| formula | space group | system | method | remark | volume per atom [Å3/atom] | measured |
|---|---|---|---|---|---|---|
| Ruddlesden-Popper Ba2ZrO4 | I4/mmm | at 12 GPa | rigid-ion Morse (force field) | - | 15.6 | Ba2ZrO4 (I4/mmm) at ambient pressure: volume 17.16 Å³/atom (diffraction) |
| Lu4C3 | I-43d | - | DFT-r2SCAN | - | 15.6 | - |
| FeGa2Te4 | P-42m | - | SCAN+rVV10 | not the ground state | 29.9 | - |
| SrMgCo2Si2 | P-3m1 | - | HSEsol | doubtful | 17.9 | - |